| formula | symmetry | theory | computed E_g [eV] | lab value |
|---|---|---|---|---|
| TlSe-type TlInS2 | - | HSE06 | 1.49 | TlInS2 (monoclinic layered, C2/c): band gap = 2.23 eV (300 K, optical measurements) |
| LiBiS2 | R-3m | HSE06 | 2.02 | - |
| K4BaBi2 | R3m, #160 | HSE06 | 0.85 | - |
| NaSb3O4I2 | P1, #1 | HSE06 | 3.16 | - |
| PbHfO3 | Amm2, #38 | HSE06 | 3.70 | PbHfO3 (perovskite, Pbam): band gap = 3.4 eV (optical measurement) |
| LiGaTeCl2 | Pmn21, #31 | DD-RSH-CAM with spin-orbit coupling | 3.91 | - |
| Ba6CdSn3Nb2O18 | I4/m, #87 | an optimally tuned hybrid with spin-orbit coupling | 3.76 | - |
| LiBiSe2 | R-3m | DD-r²SCANH with spin-orbit coupling | 0.97 | - |